DFT results

| compound | symmetry | system | method | remark | result | measured |
|---|---|---|---|---|---|---|
| CaCo3Ge4O12 | C2 | - | PBE+U | - | heat of formation -2.0 eV atom⁻¹ | - |
| ordered PbS<sub>0.5</sub>Se<sub>0.5</sub> | - | 2D slab | HSE06@PBE | doubtful | conduction band minimum below the vacuum level 2.8 eV | - |
| four-layer hexagonal barium ruthenium trioxide | - | +3% biaxial strain in the (0001) plane | CHGNet 0.3.0 (machine-learned potential) | - | volume per atom 15 Å³/atom | unstrained BaRuO3 (R-3m): volume = 13.78 Å³/atom (diffraction) |
| ordered Hg<sub>1.5</sub>Cd<sub>1.5</sub>Sb<sub>2</sub> | P-42m | at 6 GPa | DFT (PBEsol) | doubtful | a 6.573 Å; unit cell dimension c 6.370 Å | - |
| TaWS<sub>4</sub> | P-6m2 | -1.5% biaxial strain in the (0001) plane | DFT (LDA) | - | density of states within about 0.2 eV of the Fermi energy 0.389 states/eV per atom; E(ε) − E(0) 7.731 meV per atom; average in-plane stress (tensile positive) -4.838 GPa | - |
| GaB<sub>5</sub>P<sub>3</sub>As<sub>3</sub> | P3m1 | - | PET-OMat-S (machine-learned potential) | - | heat of formation -0.1 eV atom⁻¹ | - |
| tetragonal dimanganese antimonide | - | +1.5% uniaxial strain along [001] | DFT (PBE) | - | magnetization M 0.0 μ_B/atom | unstrained Mn2Sb (P4/nmm): saturation moment per atom = 0.624 μB |
| stannic oxide (SnO<sub>2</sub>) | - | 2D slab, +2% uniaxial strain in its plane, at right angles to a shortest lattice vector, other dimensions held | DFT (PBEsol) | doubtful | direction-averaged hole mass m<sub>h</sub> (harmonic mean) 3.536 mₑ | - |
| ScPdSb | F-43m | on the lattice of ScNiSb | DFT (LDA) | - | theoretical energy gap 0.4 eV | - |
| Co<sub>2</sub>NiMn | I4/mmm | on the lattice of Co2NiAl | DFT (PBEsol) | - | magnetization M 1.2 μ_B/atom | - |
| Cr5BSi3 | P63/mcm | - | DFT (PBE) | - | volume per atom 11 Å³/atom | - |
| Co6ZrSiGe5 | P-6m2 | +1.5% uniaxial strain along [1-100] | PET-OMat-S (machine-learned potential) | - | E(ε) − E(0) 2.139 meV per atom; σ (uniaxial, tension positive) 3.529 GPa | - |
| Zr2NiAuIn | Cmmm | - | PET-OMat-S (machine-learned potential) | - | lowest zone-centre optic mode frequency (negative when imaginary) 68.82 cm^-1 | - |
| TaTiC<sub>2</sub> | P4/mmm | +0.8% uniaxial strain along [100] | DFT (PBE) | - | density of states within about 0.2 eV of the Fermi energy 0.301 states/eV per atom; mean carrier speed at the Fermi energy 6.933 10⁵ m/s; E(ε) − E(0) 1.015 meV per atom; σ (uniaxial, tension positive) 4.001 GPa | - |
| ordered Mg<sub>0.25</sub>Zn<sub>0.75</sub>O | Amm2 | +2.25% uniaxial strain along [001], other dimensions held | DFT (PBE) | - | E(ε) − E(0) 3.039 meV per atom; σ (uniaxial, tension positive) 3.579 GPa | - |
| ordered Sn<sub>0.1</sub>Si<sub>0.9</sub> | R3m | - | DFT (PBE) | - | heat of formation 0.1 eV atom⁻¹ | - |
| Y2GaN3 | I4/mmm | - | DFT (PBEsol) | - | c<sub>13</sub> 108.8 GPa; c<sub>33</sub> 302.6 GPa; c<sub>44</sub> 106.8 GPa | - |
| Be<sub>2</sub>Cr | Fd-3m | at 9 GPa | DFT (r2SCAN) | - | incompressibility 228 GPa | - |
| ZnGeN2 | P3m1 | - | revPBE | doubtful: it includes the strain energy of another functional's geometry | heat of formation 0.2 eV atom⁻¹ | - |
| CuBi | P63/mmc | +3.6% uniaxial strain along [1-100], other dimensions held | PET-MAD-S 1.6 (machine-learned potential) | - | lowest zone-centre optic mode frequency (negative when imaginary) 43.46 cm^-1 | - |
| PtNiGe | Pm | +2% uniaxial strain along [001], other dimensions held | DFT (PBEsol) | - | density of states within about 0.2 eV of the Fermi energy 0.277 states/eV per atom; E(ε) − E(0) 4.238 meV per atom; σ (uniaxial, tension positive) 5.043 GPa | - |
| HfTa<sub>2</sub>Nb<sub>2</sub>C<sub>5</sub> | P1 | P1 order | PET-OMAD-S (machine-learned potential) | - | volume per atom 11 Å³/atom | - |
| 1T-vanadium(IV) telluride | - | - | PBE+D3(BJ) | - | density of states within about 0.2 eV of the Fermi energy 0.666 states/eV per atom; mean carrier speed at the Fermi energy 3.244 10⁵ m/s; degree of spin polarisation around E<sub>F</sub> 3.99 %; largest local magnetic moment (spin contribution) 0.742 μB | - |
| TlGaSeTe | Amm2 | - | DFT (PBE) | - | direction-averaged hole mass m<sub>h</sub> (harmonic mean) 0.611 mₑ; configurational energy (Fmmm ordering taken as zero) 1.407 meV per atom | - |